According to WC, AuIn2 (Fm-3m) has a density of states within about 0.2 eV of the Fermi level of 0.350 states/eV per atom and a mean Fermi velocity of 11.60 10⁵ m/s.
According to DFT (r2SCAN), platinum-site zinc in tetragonal CoPtAl2 (P4/mmm, #123) (site fraction 1/8) has a density of states within about 0.4 eV of the Fermi level of 0.260 states/eV per atom, a spin polarisation near the Fermi level of 21.51 %, a net spin moment of the cell of 7.034 μB and a largest spin moment on one atom of 1.073 μB.
According to PBE+D3, rhombohedral La2InGaO6 (R-3, #148) (remark: doubtful: it includes the strain energy of another functional's geometry) has an energy of formation of -2.59 eV/atom.
At the DFT-PBE level, the (110) surface of AlN (F-43m) (9.3 Å film) shows a calculated band gap of 2.57 eV. Experiment gives bulk AlN (zincblende, F-43m) a band gap of 5.34 eV.
At the DFT-PBE level, the (100) face of alpha-TiPt (thickness t = 9.3 Å) shows a surface energy of 1.81 J/m2.
At the PBE+D3(BJ) level, a neutral selenium-site vacancy (site 1 of 3) in trigonal ordered MoS1.25Se0.75 (P3m1, #156) (36-atom supercell) shows a mean outward shift of the defect site's first shell of neighbours of -0.031 Å and a largest shift of a host atom of 0.032 Å.
At the DFT-PBEsol level, manganese-site chromium in hexagonal MnNiGa (P63/mmc, #194) (site fraction 1/12) shows a density of states within about 0.4 eV of the Fermi level of 0.691 states/eV per atom, a spin polarisation near the Fermi level of -16.74 %, a net spin moment of the cell of 36.8 μB and a largest spin moment on one atom of 2.960 μB.
At the DFT-PBEsol level, Fe6Sn3Si2Ge (P-6m2) shows a net moment of 0.65 μB/atom.
According to LDA (VWN), CdSn2Cl6 (P-31m) has a mean electron mass of 0.37 m_e.
According to DFT-PBE, tetragonal CaPd2As2 (I4/mmm, #139) has a volume of 19.5 Å³/atom.
According to HSE06@PBE, the (11-20) face of rhombohedral ordered Si0.5Ge0.5 (R-3m, #166) (H-terminated 3.9 Å slab) has a calculated band gap of 2.82 eV. Experimentally, Si0.5Ge0.5 (alloy, amorphous) has an optical gap of 1.45 eV (film, hydrogenated a-Si,Ge:H, about 50 at.% Ge, glow discharge, Tauc plot).
At the HSE06@PBE level, a sheet of WMoSe4 (C2/m) (2 layers) shows a calculated band gap of 1.68 eV. Experimentally, Mo0.5W0.5Se2 (monolayer, P63/mmc) has an optical gap of 1.65 eV (monolayer, 12 K, photoluminescence).
According to r²SCAN+D3(BJ), a two-dimensional crystal of ordered CdI1.5Cl0.5 has an ionization energy of 6.67 eV.
At the optB88-vdW level, the (0001) face of hexagonal ScCd3 (P63/mmc, #194) (thickness t = 4.9 Å) (remark: doubtful: it includes the strain energy of another functional's geometry) shows a surface energy of 1.06 J/m2.
At the DFT (r2SCAN) level, the (100) face of monoclinic TiNbGeSi3 (C2, #5) (thickness t = 4.2 Å) shows a density of states within about 0.2 eV of the Fermi level of 0.462 states/eV per atom.
At the DFT-PBEsol level, the (0001) face of rhombohedral ordered Sn0.5Ge0.5 (R-3m, #166) (H-terminated 7.1 Å slab) shows an ionization energy of 4.58 eV.
At the DFT (LDA) level, the (101) face of tetragonal ZrGeSb (P4/nmm, #129) (thickness t = 10.4 Å) shows a calculated band gap of 0.00 eV.
At the PET-OMAD-S (machine-learned potential) level, tetragonal Si5Ge2C (P-42m, #111) shows a shear modulus (Hill average) of 49.73 GPa, a Young's modulus (Hill average) of 128.3 GPa, an energy of mixing from Si5Ge3 and Si5C3 in the P-43m structure of 105.2 meV/atom, a Poisson's ratio (Hill average) of 0.290, a Vickers hardness (empirical estimate) of 7.510 GPa and a longitudinal speed of sound in a polycrystal of 6.927 km/s.
According to DFT-PBEsol, the (100) face of rutile vanadium(IV) oxide (P42/mnm, #136) (thickness t = 6.8 Å) has a density of states within about 0.2 eV of the Fermi level of 0.427 states/eV per atom, a spin polarisation near the Fermi level of 76.78 % and a largest spin moment on one atom of 1.057 μB.
At the DFT-PBE level, CdSb-type zinc monoarsenide shows a lattice constant a of 5.751 Å, a lattice constant b of 7.330 Å and a lattice constant c of 7.645 Å. In the lab, ZnAs (Pbca) shows a = 5.673, b = 7.275, c = 7.557 Å (300 K, diffraction, on the paper's own axes).
At the revPBE level, the (0001) surface of hcp Ni (P63/mmc) (18.4 Å film) shows a density of states within about 0.2 eV of the Fermi level of 2.052 states/eV per atom, a spin polarisation near the Fermi level of -83.67 % and a largest spin moment on one atom of 0.726 μB.
According to DFT-PBE, a neutral bismuth-site vacancy (site 1 of 2) in a sheet of GeBi2Te4 (in-plane strain ε_xx = ε_yy = +1%, 28 atoms per cell) (remark: doubtful) has a work function of 5.30 eV.
At the DFT (r2SCAN) level, rhombohedral ordered In0.8Ga0.2Te (R-3m, #166) (remark: doubtful: it includes the strain energy of another functional's geometry) shows an energy of formation of -0.35 eV/atom.
At the DFT-PBE level, a neutral Zr vacancy in ZrMoN2 (P-6m2) (32-atom cell) shows a density of states within about 0.4 eV of the Fermi level of 0.501 states/eV per atom.
At the MACE-MPA-0 (machine-learned potential) level, the (010) face of monoclinic Hg4S2SeTe (Cm, #8) (thickness t = 4.3 Å) shows a surface energy of 0.07 J/m2.
According to DFT (LDA), the (11-20) face of hexagonal Mo3CrN4 (P-6m2, #187) (thickness t = 4.2 Å) (remark: doubtful: it includes the strain energy of another functional's geometry) has a surface energy of 2.93 J/m2.
At the DFT-PBE level, the (11-20) surface of α-GeTe (R3m) (10.6 Å film) shows a mean distance to the nearest neighbour of 2.734 Å, a distance between the film's outermost nuclei of 8.349 Å and a shortest distance between two atoms of 2.642 Å.
According to DFT-PBEsol, monoclinic K4AgAuSb2 (C2/m, #12) has a hole mass (harmonic mean over directions) of 1.219 m_e, a shear modulus (Hill average) of 9.51 GPa and a Young's modulus (Hill average) of 24.55 GPa.
According to DFT-PBE, rhombohedral AuAg6 (R-3, #148) has a density of states within about 0.2 eV of the Fermi level of 0.254 states/eV per atom.
At the DFT-PBEsol level, a neutral P vacancy in NbP (P-6m2) (36-atom cell, P-rich) shows a defect formation energy of 4.23 eV.
According to PET-MAD-S 1.6 (machine-learned potential), the (001) surface of PbCl2-type ThS2 (Pnma) (8.6 Å film) has a surface energy of 0.56 J/m2.
At the DFT-PBEsol level, a neutral Si-on-C antisite in Si2CO6 (C2) (36-atom cell) shows a mean outward shift of the defect site's first shell of neighbours of 0.217 Å and a largest shift of a host atom of 0.227 Å.